Simulation summary

Formula & Symmetry & System & Theory & Remark & Calculated band gap Eg [eV] & measured \\
\hline
Pt₃O₄ & Pm-3n & (111) surface plane, 4.8 Å slab & DFT-HSE06 & doubtful & 0.29 & - \\
SiCo₃Ge₂ & P6/mmm & - & MS-PBEl & - & 0.00 & - \\
CrRb₃H₆ & Fm-3m & - & HISS & - & 5.17 & - \\
Cu₂Au₃Pd₃ & Immm & (100) surface plane, 7.8 Å slab & DFT-HSE06 & - & 0.00 & - \\
GaAsO₄ & C222₁ & (110) surface plane, 5.0 Å slab & PBEsol+D3(BJ) & - & 3.71 & - \\
CdPb₅S₆ & C2/m & - & HISS+SOC & - & 1.04 & - \\
OsK₂Cs₂O₄ & C2/m & - & DFT-HSE06 & - & 1.95 & - \\
Mn2FeGe & F-43m & - & PBEsol+DMFT & - & 0.00 & - \\
Ga₂CoZr & Cmcm & (010) surface plane, 9.4 Å slab & DFT-HSE06 & - & 0.00 & - \\
LiAlSe2 & Pna21 & (010) surface, 16.5 Å film & HSEsol & - & 3.94 & bulk LiAlSe2 (Pna21): band gap = 3.6 eV (powder, optical band gap) \\
PdPtSc₂ & - & (110)-cut slab, thickness ≈ 9 Å, Ni substituted for the outermost Pd & DFT (LDA) & - & 0.00 & - \\
MgY2 & Cmcm & (001) surface, 5.4 Å film & DFT-HSE06 & - & 0.00 & - \\
ZrTiO4 & P-421m & - & DFT-HSE06 & - & 3.93 & ZrTiO4 (alloy, Pbcn): band gap = 3.65 eV (diffuse reflectance at room temperature) \\
Cu₂HfSc₃ & P4mm & - & DFT-HSE06 & - & 0.00 & - \\
Li3AcBi2 & P-3m1 & - & DFT-HSE06 & - & 0.54 & - \\
YTe2 & - & (100) film, about 11 Å thick & HSEsol & - & 0.00 & - \\
Ag₄Pd₅ & I4/mmm & (100) surface plane, 8.4 Å slab & DFT-HSE06 & - & 0.00 & - \\
NiNb & P4/nmm & - & TM & - & 0.00 & - \\
ordered Zr₀.₅Ti₀.₅Pd & - & (110)-cut slab, slab thickness of about 13 Å, surface indexed in the ordered cell & HISS & - & 0.00 & - \\
Fe2As2TeSe & P-1 & - & mBJ & - & 0.93 & - \\
Co₂Fe₂SiGe & Pmn2₁ & - & optB86b-vdW & - & 0.00 & - \\
Sn2GeSi3N8 & Cc & - & revPBE0 & - & 4.21 & - \\
KNa2Sb & Fm-3m & (110) surface, 8.2 Å film & DFT-HSE06 & - & 0.70 & KNa2Sb (cubic, AlCu2Mn type, Fm-3m): band gap = 1.0 eV (p-type) \\
Al₄Ni₂PtIr & I4mm & (100) surface plane, 6.1 Å slab & DFT-HSE06 & - & 0.00 & - \\